DFT results

Within WC, ZnGaPS (space group R3m) (-1.5% biaxial strain in the (0001) plane) is found to have a mean atomic volume of 19.5 Å3/atom.
Within EAM (force field), Ni2CuAl2 (space group P3m1) is found to have a bulk elastic modulus of 100 GPa.
Within DFT (PBEsol), β-BeO is found to have an energy relative to wurtzite of 19.12 meV atom⁻¹.
Within DFT (PBE), NbWO$_4$ (space group Cmmm) (+1.2% biaxial strain in the (001) plane) is found to have a distance from W to its farthest first-shell neighbor of 2.060 Å and a (001) out-of-plane strain of -0.865 %.
GeBi4Te7 (space group P-3m1) (+1% biaxial strain in the (0001) plane) was studied in HSE06@PBE (remark: doubtful: the step to a band edge, which was taken from another method's bands, may not hold here), where its theoretical energy band gap equals 0.59 eV. In the lab, unstrained GeBi4Te7 (P-3m1) shows a band gap of 0.21 eV (powder, temperature dependence of resistivity in the intrinsic region).
A two-dimensional crystal of InTe (on the lattice of InSe) was studied in HSE06@PBE, where its conduction band minimum below the vacuum level equals 3.38 eV.
Within DFT (r2SCAN), Ba5CoPb3O12 (space group Cm) is found to have a largest single-site spin moment (m$_{max}$) of 2.500 μB.
Within EAM (force field), Pt$_2$NiCu$_3$ (space group Cm) (remark: without LO-TO splitting) is found to have a highest phonon wavenumber at q = 0 (without LO–TO splitting) of 265 cm⁻¹.
Within vdW-DF-cx, La2RuVO6 (space group P4/mmm) (remark: doubtful: it includes the strain energy of another functional's geometry) is found to have a ΔH$_f$ of -2.74 eV per atom.
Mg$_{10}$AlAs (space group Amm2) (+2.4% uniaxial strain along [010]) was studied in DFT (PBEsol), where its distance from Mg to its farthest first-shell neighbor equals 3.274 Å and its average transverse strain equals -0.712 %.
Within DFT (PBEsol), Cs3LaBr6 (space group Fm-3m) is found to have an electron effective mass of 0.43 m_e.
Within DFT (PBEsol), wurtzite CdSe (remark: without LO-TO splitting) is found to have a highest phonon wavenumber at q = 0 (without LO–TO splitting) of 184 cm⁻¹.
brucite MgH$_2$O$_2$ (+2.25% shear strain between [0001] and [1-100]) was studied in r2SCAN+D3(BJ), where its theoretical E$_g$ (direct) equals 5.301 eV.
Within rev-vdW-DF2, GaBN$_2$ (space group Pmm2) (remark: doubtful) is found to have an orientationally averaged effective hole mass (harmonic average) of 0.680 m_e.
Ba2SnNbO6 (space group P4/mmm) was studied in SevenNet-l3i5 (machine-learned potential), where its lowest optical phonon frequency at Γ (imaginary shown as negative) equals 76.66 cm⁻¹.
Within DFT (PBEsol), a two-dimensional crystal of SnO (remark: doubtful) is found to have a cell length b of 3.770 Å.